When a Lu dopant on a Ca site in HfCaSiO5 (C2/c) (16.7% Lu) is calculated with r2SCAN, the a is 6.748 Å, the unit-cell edge length b is 8.881 Å, the c is 7.369 Å, the avg. dopant–NN distance (5 neighbors) is 2.319 Å and the relative change in volume per atom is -0.191 %.
We ran PET-OMAD-S (machine-learned potential) on an In dopant on a Zr site in Rh2ZrSc (Fm-3m) (1 in 8) and found that its ΔE_sub is 0.14 eV.
When Ba2SiSe5 (Cm) is calculated with PBEsol, the ΔHf is -1.20 eV/atom.
We ran HISS on a P dopant on a Se site in a sheet of TeSe2 (1 in 24) and found that its EA is 5.91 eV.
We ran OFR2 on Sn2Ti6ZrSi2 (R3m) and found that its DOS within ~0.4 eV of EF is 0.977 states/eV per atom and its enthalpy of mixing ΔH_mix from the R-3m end members ZrTi6Sn4 and ZrTi6Si4 is 45.37 meV per atom.
When the Cu3CoSc4 (110) surface (P4/mmm) (11.2 Å film) is calculated with HSE06, the computed energy band gap is 0.00 eV.
We ran HSE06 on ZnCrZr2 (P4/mmm) and found that its computed energy band gap is 0.00 eV.
When the Nb2Ca2O7 (110) surface (C2/m) (16.4 Å film) is calculated with r2SCAN, the surface energy is 0.80 J/m².
We ran LDA on a Te dopant on a P site in NaCl-type PuP (1 in 16) and found that its ΔE_sub is 0.68 eV.
We ran HSE03 on a neutral N vacancy (next to 3 Hf and 3 Zr) in HfZr2TiN4 (P3m1) (32-atom cell) and found that its DOS within ~0.4 eV of EF is 0.291 states/eV per atom.
We ran PBEsol+DMFT on a neutral missing Cr atom in CrTaP (P31m) (27-atom cell) and found that its maximum PM-phase persistent d-shell moment is 0.408 Bohr magnetons and its largest instantaneous d-electron local moment is 1.972 Bohr magnetons.
We ran HSE03 on Mo5W4 (I4/mmm) and found that its DOS within ~0.4 eV of EF is 0.475 states/eV per atom.
When the SrCsBr3 (11-20) surface (R3c) (8.4 Å film) is calculated with HSE06, the EA is 1.93 eV.
We ran TM on L12 SnNi3 and found that its DOS within ~0.4 eV of EF is 0.817 states/eV per atom.
When undoped Y4Ba3O9 (R3) is measured, the band gap is 5.59 eV (powder, diffuse reflectance). We ran GW (G0W0 from r²SCAN) on an Au dopant on an Y site (site 2 of 4) in Y4Ba3O9 (R3) (1 in 8) (remark: doubtful: the cell's symmetry or starting geometry may have kept it from a lower structure) and found that its computed maximum bandgap in the neighbourhood of the Fermi energy is 2.038 eV and its computed ε(lowest unoccupied) − ε(highest occupied) is 2.038 eV.
We ran r²SCAN+D3(BJ) on IrO2 (P42/mnm) and found that its DOS within ~0.2 eV of EF is 0.473 states/eV per atom.
We ran HSE12 on the HgGeSe (110) surface (Pmn2_1) (13.3 Å film) and found that its E_vac − E_VBM is 4.94 eV.
When BiCaO2I (Cmcm) is calculated with PBEsol, the lowest optical phonon frequency at Γ (imaginary shown as negative) is 53.18 1/cm.
When ordered Si0.5Ge0.125Sn0.375 (P3m1) is calculated with PET-OMAD-S (machine-learned potential), the compression modulus is 61 GPa.
When the (11-20) surface of CsRbO (R3m) (10.3 Å film) is calculated with MGGAC, the E_vac − E_VBM is 2.03 eV.
When Fe substituting for Pb in α-PbO2 (Pbcn) (6.25% Fe) is calculated with PBEsol+DMFT, the maximum PM-phase persistent d-shell moment is 2.966 Bohr magnetons and the largest instantaneous d-electron local moment is 3.213 Bohr magnetons.
We ran HSE06 on the (010) surface of Hg3S2Se (Cmc21) (10.9 Å film) and found that its computed energy band gap is 1.26 eV.
We ran HSE06 on AlGa3N3P (R3m) and found that its ΔHf is -0.52 eV/atom.
When B4AlSbP2As2 (Imm2) is calculated with LDA, the volume is 14.6 Å³/atom.